Computed values

LDA run on Hg2SeTe (space group P3m1) finished: atomic volume = 31.0 Å^3/atom
PET-OMat-S (machine-learned potential) run on Sr2MgIrO6 (space group Fm-3m), biaxial ε_∥ = -2.4%, (001) plane (remark: not the ground state) finished: atomic volume = 12.3 Å^3/atom
PBEsol run on Li3Ni3AgO8 (space group R-3m), biaxial ε_∥ = +2%, (0001) plane finished: atomic volume = 9.5 Å^3/atom
PBEsol run on HgAu2N (space group P4/mmm) finished: atomic volume = 22.0 Å^3/atom
PBE run on elemental bismuth (Bi) (space group P6_3/mmc) finished: atomic volume = 31.7 Å^3/atom [measured: Bi (R-3m): volume = 34.99 Å³/atom (4 K, diffraction)]
PBE run on IrCoNi2Si4 (space group Pm), biaxial ε_∥ = +1.2%, (001) plane finished: atomic volume = 12.9 Å^3/atom
SevenNet-l3i5 (machine-learned potential) run on Mn2Fe2PdNi11 (space group Amm2), biaxial ε_∥ = +1%, (100) plane finished: atomic volume = 11.5 Å^3/atom
CHGNet 0.3.0 (machine-learned potential) run on LaFe2BiO6 (space group R32) finished: atomic volume = 12.4 Å^3/atom
r²SCAN run on cubic Laves phase MgZn2 finished: atomic volume = 16.0 Å^3/atom [measured: MgZn2 (P63/mmc): volume = 16.23 Å³/atom (diffraction)]
PBEsol run on TiNbGa2 (space group Pmmm), biaxial ε_∥ = -2.25%, (001) plane finished: atomic volume = 15.1 Å^3/atom
SevenNet-l3i5 (machine-learned potential) run on Bi2InGaO6 (space group P-3m1) finished: atomic volume = 15.2 Å^3/atom
PBE run on In2Al5BN8 (space group P3m1), P = 4.5 GPa finished: atomic volume = 11.1 Å^3/atom
MACE-MPA-0 (machine-learned potential) run on Al2ZnO4 (space group R3m) finished: atomic volume = 10.1 Å^3/atom [measured: Al2ZnO4 (Fd-3m): volume = 9.44 Å³/atom (diffraction)]
PBE run on YNbO4 (space group Cmmm), at 3 GPa finished: atomic volume = 13.2 Å^3/atom [measured: YNbO4 (C2/c) at ambient pressure: volume = 12.22 Å³/atom (diffraction)]
PBE run on TiPdSi2 (space group Pmn2_1), uniaxial strain ε = +1% along [100] finished: atomic volume = 14.6 Å^3/atom
PBE+D3(BJ) run on Sn2S3Se (space group Pmc2_1), uniaxial strain ε = +1.2% along [010] finished: atomic volume = 23.6 Å^3/atom
r²SCAN run on tetragonal tungsten silicide (space group I4/mmm) finished: atomic volume = 13.4 Å^3/atom [measured: volume = 13.48 Å³/atom (diffraction)]
BLYP run on ThPb (space group R-3m) finished: atomic volume = 33.0 Å^3/atom [measured: ThPb (I41/amd): volume = 29.15 Å³/atom (diffraction)]
r²SCAN run on TiNb2N3 (space group I4/mmm) finished: atomic volume = 10.4 Å^3/atom
PBEsol run on Al8As7Sb (space group Pm), uniaxial strain ε = -1.2% along [010] finished: atomic volume = 23.5 Å^3/atom
PBEsol run on VGe2Sb (space group R3m) finished: atomic volume = 19.1 Å^3/atom
PET-OMAD-S (machine-learned potential) run on Pb2SnTiO6 (space group P4mm) finished: atomic volume = 13.1 Å^3/atom
PBEsol run on ZrGeSi (space group C2/c), uniaxial strain ε = -3.6% along [001] finished: atomic volume = 16.6 Å^3/atom
PBE+U run on V3CoP4O16 (space group Pm) finished: atomic volume = 12.0 Å^3/atom
PET-OMAD-S+D3(BJ) (machine-learned potential) run on Ga5AlP6 (space group Cm), biaxial ε_∥ = +2%, (001) plane finished: atomic volume = 20.2 Å^3/atom
PBEsol run on Cu5Co3 (space group Im-3m) finished: atomic volume = 11.0 Å^3/atom
PBEsol run on Fe5Co4Ni (space group R-3m), biaxial ε_∥ = +1.5%, (0001) plane finished: atomic volume = 11.2 Å^3/atom
PET-OMat-S (machine-learned potential) run on Ti3Nb5C4 (space group P3m1) finished: atomic volume = 13.7 Å^3/atom
PET-MAD-S 1.6 (machine-learned potential) run on BaHfPBi (space group R3m) finished: atomic volume = 28.7 Å^3/atom
PBE run on Cr6AlSi (space group Pm-3) finished: atomic volume = 11.8 Å^3/atom
LDA run on Ba2ScTaO6 (space group P4/mmm) finished: atomic volume = 13.4 Å^3/atom
PBE run on SnGe (space group Fmmm), +1.5% biaxial strain in the (001) plane finished: atomic volume = 24.5 Å^3/atom